Calculated properties

According to r2SCAN, monoclinic SrGdO4 [#8] has a volume per atom of 15.4 Å3/atom.
According to PBEsol, monoclinic RbAg2AuS2 [#12] ((010) biaxial strain, ε = -1.6%) has an E_strained − E_unstrained of 1.102 meV per atom and an average in-plane stress (tensile positive) of -0.403 GPa.
According to PBEsol, rhombohedral nickel(II) oxide [#166] (-0.75% uniaxial strain parallel to [11-20]) has a volume per atom of 8.7 Å3/atom. When unstrained NiO (Fm-3m) is measured, the volume is 9.11 Å³/atom (diffraction).
According to r2SCAN+D3(BJ), 3R-molybdenum diselenide (+0.5% uniaxial strain parallel to [1-100]) (remark: without LO-TO splitting) has a highest optical phonon frequency at Γ of 353 cm-1. In experiments on MoSe2 (2H, P63/mmc), the highest zone-centre phonon is 353 cm⁻¹ (few layers, film, 2 layers, 300 K, confocal Raman).
At the HSE06 level, rhombohedral LiScAlBiO6 [#146] (-1.5% uniaxial strain parallel to [1-100]) shows a calculated electronic band gap of 2.80 eV.
At the HSE06 level, 2H-CuGaO2 [P63/mmc] shows a calculated electronic band gap of 2.44 eV. As measured, CuGaO2 (delafossite) has an optical gap of 3.6 eV (direct absorption edge).
According to HSE06, NbPtIr4 [F-43m] has a calculated electronic band gap of 0.00 eV.
According to PBEsol, GeSi7 [R3] has a mean density of states in a window of roughly ±0.2 eV centred on EF of 0.147 states/eV per atom, a Hill-averaged shear modulus GH of 59.43 GPa, an E_Hill of 145.2 GPa, an elastic stiffness c11 of 165.9 GPa, an elastic stiffness c12 of 46.88 GPa and an elastic stiffness c13 of 47.45 GPa.
At the PET-OMAD-S (machine-learned potential) level, SrAuCuSi2 [I-4m2] (+0.8% uniaxial strain along [001]) shows a volume per atom of 18.1 Å3/atom.
According to EAM (force field), monoclinic Ti4MoWAl6 [#12] (-0.8% uniaxial strain parallel to [010]) (remark: without LO-TO splitting) has a highest optical phonon frequency at Γ of 293 cm-1.
According to SevenNet-l3i5 (machine-learned potential), monoclinic NaY2AgSe4 [#10] (-3% uniaxial strain parallel to [010]) has a volume per atom of 25.0 Å3/atom.
According to PBEsol, rhombohedral Hg2Be3S4Se [#160] has a Hill-averaged shear modulus GH of 28.17 GPa, an E_Hill of 74.62 GPa, an elastic stiffness c11 of 94.45 GPa, an elastic stiffness c12 of 43.94 GPa, an elastic stiffness c13 of 53.76 GPa and an elastic stiffness c33 of 175.3 GPa.
At the LDA level, RhSn2 [Fm-3m] shows a volume per atom of 20.6 Å3/atom. In the lab, RhSn2 (I4/mcm) shows a volume of 19.25 Å³/atom (diffraction).
At the r2SCAN+D3(BJ)-ATM level, tetragonal CsNaOsO4 [#82] shows an electron band mass of 4.30 m₀.
At the MACE-MPA-0 (machine-learned potential) level, orthorhombic Ru3Ni [#25] shows a B0 of 297 GPa.
At the r2SCAN level, Ca2EuLa3Zn3In3 [Imm2] shows a net magnetic moment μ of 0.61 μ_B/atom.
According to LDA, hexagonal NaBC [#194] has a calculated smallest valence-to-conduction band gap at the same k-point of 0.903 eV.
At the HSE06 level, rhombohedral Cd4HgSSe4 [#160] ((0001)-plane biaxial strain: +1.6%, cell clamped out of plane) (remark: without LO-TO splitting) shows a highest optical phonon frequency at Γ of 265 cm-1.
According to r2SCAN, tetragonal Rb2Sc2F4Br3Cl [#107] ((001)-plane biaxial strain: -4.5%, cell clamped out of plane) has an avg. NN distance rNN of 2.390 Å, a min. Sc–1NN distance of 1.942 Å and a first-shell Sc bond distance (max.) of 1.942 Å.
At the r2SCAN level, cubic germanium diselenide [#205] (constrained to the PbSe2 lattice) shows a wavenumber of the lowest-lying optical phonon at the Brillouin zone centre (negative if imaginary) of -122.4 cm-1.
According to optB88-vdW, tetragonal BaBe2As2 [#139] has a ΔEf of -0.71 eV per atom.
According to r2SCANh, monoclinic gadolinium niobate [#13] has a largest local spin magnetic moment μ_spin of 6.948 Bohr magnetons.
According to LDA, cubic LiIn2AlCl6 [#225] has a ΔEf of -1.47 eV per atom.
According to r2SCAN, greenockite (cadmium sulphide) (-1% uniaxial strain parallel to [11-20]) has an average lateral strain of 0.362 %.